{"compound": "Hf₃SiO₈", "space_group": "Immm", "system": "-0.75% biaxial strain in the (100) plane", "method": "PET-OMat-S (machine-learned potential)", "volume per atom [Å3/atom]": 11.4}
{"compound": "Ti3C2Si", "space_group": "P63/mmc", "system": "+1.5% biaxial strain in the (11-20) plane", "method": "PET-MAD-S 1.6 (machine-learned potential)", "volume per atom [Å3/atom]": 12.3, "measured": "unstrained Ti3C2Si (P63/mmc): volume 11.89 Å³/atom (diffraction)"}
{"compound": "AlSb", "space_group": "F-43m", "method": "TPSS", "volume per atom [Å3/atom]": 29.9, "measured": "volume 28.86 Å³/atom (diffraction)"}
{"compound": "In₄AlN₃P₂", "space_group": "R3m", "method": "revPBE", "volume per atom [Å3/atom]": 19.2}